Simulation summary

Measurements on CO2 (Pa-3) find a volume of 14.82 Å³/atom (150 K, diffraction). Within r²SCAN+D3(BJ)-ATM, dry ice (CO2) is found to have a V/N of 13.9 A^3/atom.
Within PBEsol+DMFT, NbNi7 (Fm-3m) is found to have a largest lasting magnetic moment of any d shell in the paramagnetic regime of 0.356 μB, a largest instantaneous d-shell moment m_inst of 1.743 μB and a quasi-particle mass in units of the bare band mass of 1.778.